Simulation summary

Formula	Space group	Functional	Volume [Å³ per atom]	experimental value
CaGeP2S6	P21	DFT (r2SCAN)	22.7	-
NbOsSn	F-43m	DFT (r2SCAN)	20.1	-
Cd4Tl3	R-3m	DFT (r2SCAN)	26.2	-
Na2Zn(SeO3)2	R-3	DFT (r2SCAN)	12.8	-
Li2CuP2	P4/mbm	DFT (r2SCAN)	14.4	-
ThMg3C	Cmcm	DFT-PBEsol	21.4	-
HfSeIBr	Pnma	r2SCAN+rVV10	31.8	-
BeCO3 (beryllium carbonate)	Ama2	r2SCAN+rVV10	10.2	-
YIF	P4/nmm	rev-vdW-DF2	22.8	-
CuAuGa8	Cmmm	DFT (r2SCAN)	18.3	-
AgI2Br	Cmcm	vdW-DF3-opt2	34.2	-
LuCuS2	R3m	DFT (r2SCAN)	20.0	LuCuS2 (Pnma): volume 20.06 Å³/atom (diffraction)